We ran r2SCAN meta-GGA on B2 Co3 Zr1 (P6/mmm, No. 191) (under uniaxial strain of +2% in the [11-20] direction) and found that its average volume per atom is 10.2 A^3/atom. In the lab, unstrained B2 Co3 Zr1 (P6/mmm) shows a volume of 10.39 Å³/atom (diffraction).

When Cd1 Mg1 O3 Zn1 (Cm, No. 8) (+3% (001) biaxial strain) is calculated with DFT (PBE), the average volume per atom is 14.1 A^3/atom.

When K1 Mg1 Sb1 (P4/nmm, No. 129) is calculated with AM05, the average volume per atom is 31.9 A^3/atom. In the lab, K1 Mg1 Sb1 (P4/nmm) shows a volume of 31.65 Å³/atom (diffraction).

When bcc Fe (Im-3m) is calculated with DFT (PBEsol), the average volume per atom is 11.0 A^3/atom. Experiment gives Fe (Im-3m) a volume of 11.78 Å³/atom (298 K, diffraction).